intermetallic Mn2Pt5Zn (Pbam, #55) by MACE-MPA-0 (machine-learned potential) → atomic volume 15.0 Å³ per atom
intermetallic MoCo2Al (P4/mmm, #123), (110) face, 7.6-Å-thick slab by HISS → electronic DOS in a window of about ±0.2 eV centered on the Fermi energy 0.416 states/eV per atom
2H-MoSe2, sodium substituting for molybdenum (NaMo), on 1 of 8 sublattice sites by rVV10 (remark: doubtful: the moment doesn't fit the electron count, so bands are partly filled on this k-mesh) → computed occupied-unoccupied gap 0.000 eV
Ir2RhPt (P4/mmm), neutral Rh-on-Ir antisite, 32-atom cell by r²SCAN → average nearest-neighbor outward relaxation at the defect site 0.004 Å, largest displacement magnitude among host-lattice atoms 0.009 Å
HgZnSTe (I212121), neutral Hg vacancy, 32-atom cell, from the pure elements by PET-OMat-S (machine-learned potential) → E_form 1.11 eV
In2PAs (P-6m2, #187), (11-20) face, 9.7-Å-thick slab by MS-B86bl → computed Eg 0.00 eV
SrAg3Ga2 (C2/m), (110) surface, 12.4 Å film by PBEsol → work function φ 3.37 eV
intermetallic LaRhPd2Al4 (R-3m, #166) by r²SCAN → cell parameter a 4.241 Å, unit-cell edge length c 27.75 Å
intermetallic Ta12MoW5 (Cm, #8), intermediate pair by r²SCAN → cell parameter a 13.73 Å, b lattice parameter 9.705 Å, unit-cell edge length c 10.35 Å, shortest Mo–Mo distance 3.244 Å
magnesium copper phosphide MgCu4P2 (P42/mnm, #136), (001) face, 7.4-Å-thick slab by HSEsol → electronic DOS in a window of about ±0.2 eV centered on the Fermi energy 0.304 states/eV per atom
Al3PAs2 (Pm, #6), neutral phosphorus-on-aluminum antisite defect (PAl) (site 3 of 6), supercell of 48 atoms by HSE06 → computed width of the largest electronic gap close to EF 1.097 eV, computed occupied-unoccupied gap 0.559 eV
Y3IrRhPtZn3 (P3, #143), cobalt substituting for rhodium (CoRh), on 1 of 6 sublattice sites by r²SCAN+rVV10 → substitutional energy 1.72 eV
strontium calcium chromium oxide SrCaCr2O8 (I-4m2, #119), (100) face, 3.7-Å-thick slab by HSE06 → conduction band minimum below the vacuum level 3.62 eV
copper gallium telluride Cu4GaTe5 (R3m, #160) by PET-OMAD-S (machine-learned potential) → G_VRH 8.42 GPa, polycrystalline Young's modulus (Hill) 24.08 GPa, elastic stiffness coefficient c11 73.32 GPa, elastic stiffness coefficient c12 53.01 GPa, elastic stiffness coefficient c13 47.09 GPa, elastic stiffness coefficient c33 75.04 GPa
post-perovskite CaIrO3 by r²SCAN → atomic volume 11.4 Å³ per atom; vs observed: volume 11.31 Å³/atom (293 K, diffraction)
zirconium carbide Zr2C (R-3m, #166), (10-11) face, 11.3-Å-thick slab by WC (remark: doubtful: it includes the strain energy of another functional's geometry) → surface energy 2.34 J/m^2
magnesium cadmium sulfide MgCd2S3 (Cmc21, #36), (010) face, 3.5-Å-thick slab by HSE06 → computed Eg 3.55 eV
intermetallic Y4CoPd (C2/c, #15), (110) face, 12.7-Å-thick slab by PBEsol → surface energy 0.97 J/m^2
intermetallic Ta6CrGa (Pm-3, #200) by PBEsol → Debye temperature from elastic wave velocities 325.3 K
PtAuCuIn (I-4m2), Fe substituting for Pt, 1 in 8 by r²SCAN → electronic DOS in a window of about ±0.4 eV centered on the Fermi energy 0.331 states/eV per atom, spin polarization P close to the Fermi level -7.41 %, maximum site-projected spin moment 2.968 μ_B
Bi4SeS (P-3m1, #164) by PBEsol → electronic DOS in a window of about ±0.4 eV centered on the Fermi energy 0.452 states/eV per atom
tantalum vanadium tungsten carbide Ta4V5WC5 (P3m1, #156), zirconium substituting for tantalum (Zr_Ta) (site 2 of 4), 25% Zr substitution by r²SCAN+SOC → electronic DOS in a window of about ±0.4 eV centered on the Fermi energy 0.486 states/eV per atom
zinc-blende BeS, bromine substituting for sulfur (BrS), 12.5% Br substitution by HSE06 → computed width of the largest electronic gap close to EF 2.598 eV, computed occupied-unoccupied gap 0.000 eV; vs observed: undoped BeS (F-43m): band gap 5.5 eV
hafnium titanium indium nitride Hf2TiInN (P4/mmm, #123), neutral nitrogen monovacancy (VN), supercell of 30 atoms by PBEsol (remark: doubtful: the moment doesn't fit the electron count, so bands are partly filled on this k-mesh) → net magnetic moment of the simulation cell (spin only) 2.332 μ_B, maximum site-projected spin moment 0.211 μ_B